DFT results

Q: What does r2SCAN meta-GGA give for tetragonal SiS2 (space group I-42d) (+1.12% shear strain between [110] and [001])?
A: The calculated E_g is 3.5 eV.

Q: What does HSE06+D3(BJ) give for NbCdI4 (space group C2/m)?
A: The calculated E_g is 0.0 eV.

Task: estimate the DFT (PBEsol) result for InZnMg (space group #189) (fixed MgZnAl cell).
Answer: calculated E_g 0.0 eV

Q: What does TASK give for Y2SiMoO8 (space group #82)?
A: The calculated E_g is 2.8 eV.

Task: estimate the r2SCAN meta-GGA result for BaMgB2O5 (space group C2) (+1% biaxial strain in the (100) plane, other dimensions held).
Answer: calculated E_g 4.9 eV

Task: estimate the r2SCAN+SOC result for Mo3SSe3Te2 (space group #156) (fixed Zr3SSe3Te2 cell).
Answer: calculated E_g 0.0 eV

Q: What does HISS give for GaAgCl3Br (space group #1) (+2% uniaxial strain parallel to [100])?
A: The calculated E_g is 5.4 eV.

In the lab, unstrained InNi3 (P63/mmc) shows a band gap of 0 eV (a metal, no gap).
Q: What does HSE06 hybrid DFT give for Cu3Au-type InNi3 (-2.4% uniaxial strain parallel to [001])?
A: The calculated E_g is 0.0 eV.

Task: estimate the r2SCAN50 result for MnGe2SeTe2 (space group P3m1) (remark: not the ground state; doubtful: the k-mesh, or the interpolation on it, may be too coarse).
Answer: calculated E_g 1.8 eV

Q: What does r2SCAN meta-GGA give for Mg8Cu2AlZn (space group P422) (+0.5% uniaxial strain along [001])?
A: The calculated E_g is 0.0 eV.

Q: What does HSE06 hybrid DFT give for Ga2Fe2S5 (space group #164) (+2.4% uniaxial strain parallel to [11-20]) (remark: not the ground state)?
A: The calculated E_g is 1.6 eV.

Task: estimate the HISS result for Rh2MgCaC2 (space group #69).
Answer: calculated E_g 0.0 eV